compound	space group	system	method	remark	result	measured
AgGaSSe	P3m1	-	PBE+D3(BJ)-ATM	-	formation energy per atom -0.03 eV atom⁻¹	-
Au3Ag3In2	P-6m2	-	PET-OMat-S (machine-learned potential)	-	second-order elastic constant C44 25.41 GPa	-
LaAlSi	I4_1md	-	WC	-	calculated electronic band gap 0.00 eV	-
LaAgVO4	P4/nmm	-	PBE+U	-	largest single-site spin moment (m_max) 1.000 Bohr magnetons	-
Hf3NbN4	Pm-3m	in the Ti3NbN4 lattice	rev-vdW-DF2	-	electronic density of states near the Fermi level (within about 0.2 eV) 0.332 states/eV per atom	-
MgMn2Se3	Cmcm	(001)-plane biaxial strain: +3%	mBJ	-	magnetic moment per atom 0.00 Bohr magnetons per atom	-
Pd2Si (palladium silicide)	Fm-3m	-	MACE-MPA-0 (machine-learned potential)	-	average volume per atom 15.7 Å3/atom	Pd2Si (P-62m): volume 13.94 Å³/atom (diffraction)
cubic barium titanate	-	external pressure of 2 GPa	PBE	doubtful: the differences between the cells may be largely numerical noise or rounding	electron effective mass m* 0.59 m_0	BaTiO3 (phase not stated) at ambient pressure: electron mass 10 m_e (smallest effective mass, slightly oxygen-deficient)
PtPd2Cd	C2/m	-	PBE	-	electronic density of states near the Fermi level (within about 0.2 eV) 0.848 states/eV per atom; mean magnitude of the group velocity on the Fermi surface 3.332 10⁵ m/s	-
MnVSi2	P2_1	-	r2SCAN	doubtful: it includes the strain energy of another functional's geometry	formation energy per atom -0.34 eV atom⁻¹	-
VTiGe2Si2	F222	-	PBEsol	-	electronic density of states near the Fermi level (within about 0.2 eV) 0.352 states/eV per atom	-
zinc-blende indium phosphide	F-43m	-	r²SCAN+D3(BJ)	-	average volume per atom 25.3 Å3/atom	volume 25.41 Å³/atom (diffraction)
PrTiO2S	P4/mmm	-	r2SCAN	not the ground state	magnetic moment per atom 0.49 Bohr magnetons per atom	-
WSeTe	-	sheet, uniaxial strain of +2.25% parallel to the shortest primitive vector, no Poisson relaxation	PBEsol	-	calculated electronic band gap 1.35 eV	-
Sr2RuFeO6	P4/mmm	under uniaxial strain of +1.5% in the [110] direction	HSEsol	-	calculated electronic band gap 0.00 eV	-
NiMo2	I4/mmm	-	PBEsol	-	formation energy per atom 0.21 eV atom⁻¹	-
HfWTi3C5	R3m	(0001)-plane biaxial strain: -1%	PET-OMat-S (machine-learned potential)	-	total energy per atom referenced to zero strain 3.733 meV atom⁻¹; mean in-plane stress (negative in compression) -5.582 GPa	-
SiO2 (silica)	C2	-	PBE	-	calculated smallest valence-to-conduction band gap at the same k-point 5.649 eV	SiO2 (P42/mnm): optical gap 8.75 eV (single crystal, 290 K, optical absorption threshold)
anticotunnite sodium sulfide	-	-	LDA	-	average volume per atom 20.1 Å3/atom	Na2S (Fm-3m): volume 23.39 Å³/atom (diffraction)
WVN2	P4/mmm	external pressure of 2.5 GPa	PBEsol	-	average volume per atom 9.3 Å3/atom	-
Hg2SeTe	P3m1	-	PBE	doubtful	Voigt–Reuss–Hill shear modulus 11.64 GPa; Young's modulus (Voigt–Reuss–Hill average) 31.61 GPa; second-order elastic constant C11 52.57 GPa; second-order elastic constant C12 33.42 GPa; second-order elastic constant C13 24.05 GPa; second-order elastic constant C33 66.04 GPa	-
NaHZnSiO4	P2_12_12_1	+2.25% (100) biaxial strain, out-of-plane dimension fixed	PBEsol	-	mean nearest-neighbor separation 1.618 Å; shortest Na–neighbor distance in the first coordination shell 2.480 Å; first-shell Na bond distance (max.) 2.843 Å	-
HfSn5N8	I-4	-	r2SCAN	-	mass per unit volume 6.929 g/cc; mean nearest-neighbor separation 2.047 Å; cell length a 7.499 Å; length of lattice vector c 7.536 Å; avg. NN distance at the Sn site (4 neighbors) 2.054 Å	-
Fe2CoNi	I-4m2	under uniaxial strain of -2.4% in the [110] direction	PBEsol	-	electronic density of states near the Fermi level (within about 0.2 eV) 0.877 states/eV per atom; mean magnitude of the group velocity on the Fermi surface 2.918 10⁵ m/s; spin polarization near the Fermi level -41.78 %; largest single-site spin moment (m_max) 2.505 Bohr magnetons; total energy per atom referenced to zero strain 5.922 meV atom⁻¹; tension-positive uniaxial stress -7.416 GPa	-